First-principles data

## disilicon carbide (Si2C) (space group Fd-3m, cubic)
DFT (PBEsol) results
formation energy: 0.6 eV/atom

## Sb4Se3Te3 (space group P-1), (110) surface, 7.0 Å film
DFT (PBEsol) results
surface energy: 0.3 J/m2

## AgCuAu3Sn3 (space group Pm, monoclinic), neutral gold-site vacancy (site 2 of 3), 32-atom supercell, elemental reference states
PET-OMAD-S (machine-learned potential) results
formation energy: 0.6 eV

## germanium-IV(110) surface, H-passivated thin film, t = 9.7 Å
PET-MAD-S 1.6 (machine-learned potential) results
surface energy relative to the bulk and H2 molecules: 0.464 J/m²

## Fe3Sn(110) surface (space group Fm-3m, cubic), slab thickness = 8.4 Å
rev-vdW-DF2 results
work function: 4.7 eV

## Ba2Mg4Pb3Sb (space group P-4m2, tetragonal)
PET-OMat-S (machine-learned potential) results
volume: 31 Å³/atom

## cubic SrTiO3 (space group Pm-3m), V substituting for Ti, 25% V
optB86b-vdW+U results
net spin moment of the cell: 1 μB
largest spin moment on one atom: 0.906 μB

## titanium nitride (TiN), (110)-oriented surface, slab thickness = 4.5 Å
rev-vdW-DF2 results
work function: 3.5 eV
expt.: TiN (Fm-3m): work function 3.75 eV

## indium arsenide (InAs)
PBE+D3(BJ) results
remark: doubtful
longitudinal speed of sound in a polycrystal: 3.573 km/s
transverse speed of sound in a polycrystal: 1.494 km/s
elastic Debye temperature: 164.6 K
expt.: longitudinal speed of sound 4.35 km/s, transverse speed of sound 2.35 km/s, Debye temperature 247 K (zinc blende)

## 3C-SiC (space group F-43m), N substituting for C, 1 in 16
SevenNet-l3i5 (machine-learned potential) results
substitution energy: -1.1 eV

## RuAsN(100) surface (space group Pmn2_1, orthorhombic), slab thickness = 8.5 Å
r2SCAN meta-GGA results
density of states within about 0.2 eV of the Fermi level: 0.376 states/eV per atom

## fcc scandium dihydride(110) surface, slab thickness = 5.0 Å
DFT (PBEsol) results
density of states within about 0.2 eV of the Fermi level: 0.424 states/eV per atom

## Sc2GaN3(10-10) surface (space group P-3m1, trigonal), slab thickness = 8.1 Å
DFT (PBEsol) results
ionization potential: 4.3 eV

## Sb4SSeTe4 (space group Pm, monoclinic), two-dimensional structure, layer number N = 1
HSE06@PBE results
remark: doubtful
ionization potential: 5.7 eV

## LiZn3 (space group P6_3/mmc, hexagonal)
r2SCAN meta-GGA results
lattice constant a: 5.436 Å
lattice constant c: 4.311 Å

## WZ indium phosphide
MACE-MPA-0 (machine-learned potential) results
volume: 27 Å³/atom
expt.: InP (F-43m): volume 25.41 Å³/atom (diffraction)

## 2H-tungsten ditelluride (space group P6_3/mmc, hexagonal)
DFT (PBEsol) results
remark: doubtful: it includes the strain energy of another functional's geometry
formation energy: -0.1 eV/atom
expt.: WTe2 (Pmn21): formation enthalpy -38 kJ/mol (single crystal, 298.15 K, fluorine combustion calorimetry)

## Au2Cu2InSn3 (space group P3m1, trigonal)
r²SCAN+D3(BJ)-ATM+SOC results
density of states within about 0.4 eV of the Fermi level: 0.293 states/eV per atom

## WS2 (space group P63/mmc)
HSE06 hybrid DFT results
computed band gap: 1.4 eV
expt.: band gap 1.4 eV (2H, bulk, indirect)

## rocksalt zirconium nitride(110) surface (space group Fm-3m, cubic), slab thickness = 4.9 Å
DFT (PBE) results
density of states within about 0.2 eV of the Fermi level: 0.627 states/eV per atom

## RuCoSi2(100) surface (space group P2_1, monoclinic), slab thickness = 4.6 Å
DFT (PBEsol) results
mean distance to the nearest neighbour: 2.310 Å
distance between the film's outermost nuclei: 3.334 Å
shortest distance between two atoms: 2.300 Å

## BaSr2Hg3 (space group P-3m1, trigonal)
PBEsol+D3(BJ) results
volume: 30 Å³/atom

## RuNiGe2 (space group P21), (100) surface, 4.8 Å film
MACE-MPA-0 (machine-learned potential) results
surface energy: 1.2 J/m2

## SnSiO4 (space group P2_1, monoclinic), tantalum dopant on a tin site, substituted fraction x = 1/4
vdW-DF-cx results
net spin moment of the cell: 1 μB
largest spin moment on one atom: 0.392 μB